DFT results

We ran GW (G0W0@PBE) on GeSi₂C₃ (#156) and found that its calculated band gap is 1.99 eV.
When SrAl₂PbO₆ (#123) (external pressure of 1.5 GPa) is calculated with GGA-PBE, the DOS near E_F (about ±0.2 eV) is 0.545 states/eV per atom.
When ordered Hf₀.₅Zr₀.₅N (#129) (ε_biax = -2% in the (001) plane) is calculated with GGA-PBE, the volume per atom is 11.5 Å³/atom.
Measurements on unstrained Rb0.5Li0.5F (C2/c) find a volume of 15.92 Å³/atom (diffraction). When ordered Rb₀.₅Li₀.₅F (#15) (+1.6% [100] uniaxial strain) is calculated with GGA-PBEsol, the volume per atom is 15.7 Å³/atom.
When a sheet of Pt3S3Te2Se is calculated with HSE, the calculated band gap is 1.82 eV.
When RhMoAl₂ (#123) is calculated with WC, the calculated band gap is 0.00 eV.
When Nb₂TiVO₈ (#8) (uniaxial [010] strain of +1.5%, laterally clamped) is calculated with MACE-MPA-0 (machine-learned potential), the strain energy is 2.163 meV per atom and the uniaxial stress (tension positive) is 3.356 GPa.
We ran GGA-PBEsol on GaAlAsSb (#25) (ε_biax = -3% in the (001) plane) and found that its frequency of the lowest Γ-point optical mode (negative values denote imaginary frequencies) is 58.98 1/cm.
When Co₂RuNi (#187) is calculated with GGA-PBE (remark: not the ground state), the magnetization M is 0.87 Bohr magnetons per atom.
We ran GGA-PBEsol on KBiHf2O6 (Amm2) (+0.75% biaxial strain in the (100) plane) and found that its reciprocal of the direction-averaged inverse hole effective mass is 1.742 m₀, its strain energy is 1.201 meV per atom and its avg. in-plane stress (+ = tension) is 2.076 GPa.
When ordered Al₀.₅In₀.₅N (#166) is calculated with TPSS (remark: doubtful), the reciprocal of the direction-averaged inverse hole effective mass is 0.698 m₀.
When Co₃NiSi₈ (#65) (ε_biax = +2% in the (010) plane) is calculated with GGA-PBE, the unit cell dimension a is 7.736 angstrom, the lattice parameter b is 10.51 angstrom, the unit cell dimension c is 3.872 angstrom, the calculated density is 4.857 g/cm3, the average nearest-neighbour interatomic distance is 2.326 angstrom and the d_min(Si–first shell) is 2.320 angstrom.
When Ba₂PbHf₃O₉ (#123) (ε_biax = +1.5% in the (110) plane) is calculated with GGA-PBE, the electron band mass is 0.89 m₀.
When MgCu₂ (#139) (+3% [100] uniaxial strain) is calculated with GGA-PBE, the DOS near E_F (about ±0.2 eV) is 0.321 states/eV per atom, the mean Fermi velocity ⟨v_F⟩ is 10.45 10⁵ m/s and the uniaxial stress (tension positive) is -0.306 GPa.
We ran LAK on AuAg2Sn3 (Fmm2) (remark: doubtful: it includes the strain energy of another functional's geometry) and found that its enthalpy of formation is 0.30 eV/atom.
We ran GGA-PBEsol on Li3In (Fm-3m) (on the lattice of Li3Hg) and found that its DOS near E_F (about ±0.2 eV) is 0.381 states/eV per atom, its mean Fermi velocity ⟨v_F⟩ is 8.682 10⁵ m/s, its arithmetic mean of the Voigt and Reuss shear moduli is 17.77 GPa, its Young's modulus E in the Hill approximation is 45.19 GPa, its elastic constant C11 is 42.87 GPa and its elastic constant C12 is 28.05 GPa.
Measurements on NaBr (Fm-3m) find a volume of 26.65 Å³/atom (305 K, diffraction). We ran r²SCAN on sodium bromide (#221) and found that its volume per atom is 24.8 Å³/atom.
We ran r²SCAN on PtAu (Pm-3m) and found that its calculated density is 19.79 g/cm3, its average nearest-neighbour interatomic distance is 2.775 angstrom, its unit cell dimension a is 3.204 angstrom and its shortest Au–X distance (X any atom) is 2.775 angstrom.
When Ba2ZnMoO6 (Fm-3m) (-0.75% biaxial strain in the (001) plane) is calculated with GGA-PBEsol, the calculated density is 6.778 g/cm3, the average nearest-neighbour interatomic distance is 2.118 angstrom, the d_min(O–first shell) is 1.917 angstrom, the longest O bond length in the first coordination shell is 2.143 angstrom and the (001) out-of-plane strain is 0.862 %.
We ran GW (G0W0@PBE) on cubic potassium bismuthide (#225) and found that its calculated minimum direct band gap is 0.770 eV.
We ran DFT-LDA on ordered MoS₀.₇₅Se₁.₂₅ (#156) (P3m1 ordered phase, 10% dissimilar pairs) (remark: doubtful: it includes the strain energy of another functional's geometry) and found that its energy per atom referenced to the P3m1-ordered phase with 15% unlike pairs is 1.641 meV per atom.
We ran MACE-MPA-0 (machine-learned potential) on GeNbAsO6 (P312) and found that its volume per atom is 13.0 Å³/atom.
Experiment gives FeSi (cubic B20, P213) at ambient pressure a highest zone-centre phonon of 454 cm⁻¹ (single crystal, 4 K, far-infrared reflectivity). We ran GGA-PBE on epsilon-iron monosilicide (external pressure of 16 GPa) (remark: without LO-TO splitting) and found that its highest-frequency Γ mode without LO–TO splitting is 511 1/cm.
When InGaAl₂O₆ (#164) is calculated with PBE0@PBE, the calculated minimum direct band gap is 5.202 eV.